First-principles data

We ran Stillinger-Weber (force field) on Cd3HgZn2Se6 [P3m1, No. 156] (remark: without LO-TO splitting) and found that its highest phonon wavenumber at q = 0 (without LO–TO splitting) is 314 cm-1.
We ran GGA-PBEsol on Ba2SbZnN [P4/mmm, No. 123] and found that its elastic stiffness constant C33 is 99.19 GPa, its elastic stiffness constant C44 is 25.01 GPa, its VRH Poisson's ratio is 0.255, its isotropic aggregate V_P is 3.717 km/s, its aggregate shear-wave velocity V_S is 2.131 km/s and its Debye temperature from elastic constants is 233.6 K.
We ran HSE on MgHg3S2Te2 [Pm, No. 6] and found that its calculated energy gap is 0.42 eV.
When TaNb3Au2 [Amm2, No. 38] (at the lattice parameters of TaMo3Au2) is calculated with r²SCAN, the density of electronic states g(E) within roughly 0.2 eV on either side of the Fermi level is 0.524 states/eV per atom.
When Ba2MgIn3 [Cm] (at 1.5 GPa) is calculated with r²SCAN, the longest Ba bond length in the first coordination shell is 4.383 Å and the relative volume change is -4.296 %.
When W2Au3Zn [P4/mmm] is calculated with GGA-PBEsol, the minimum optical phonon frequency ω_min at the Γ point (imaginary modes negative) is 48.15 cm-1.
When YZnGa [P63mc, No. 186] (4 GPa) is calculated with r²SCAN, the lattice parameter a is 4.327 Å, the c lattice constant is 7.054 Å, the density ρ is 6.505 g/cm3 and the mean nearest-neighbour (NN) spacing is 2.669 Å.
When SrAgSn3 [I4mm, No. 107] is calculated with WC, the density of electronic states g(E) within roughly 0.2 eV on either side of the Fermi level is 0.301 states/eV per atom.
We ran HISS on K2ThCu2S4 [C2/m] (at 4.5 GPa) and found that its minimum optical phonon frequency ω_min at the Γ point (imaginary modes negative) is 82.05 cm-1.
We ran DFT-LDA on Ta4VC2N3 [P3m1] and found that its volume per atom is 10.3 Å3/atom.
We ran r2SCAN+D4+SOC on Lu4S4TeSe [C2/m, No. 12] and found that its volume per atom is 26.6 Å3/atom.
In the lab, unstrained WC (P-6m2) shows a volume of 10.38 Å³/atom (diffraction). We ran HSE on hexagonal WC [P-6m2] (-3% biaxial strain in the (11-20) plane) and found that its volume per atom is 9.9 Å3/atom.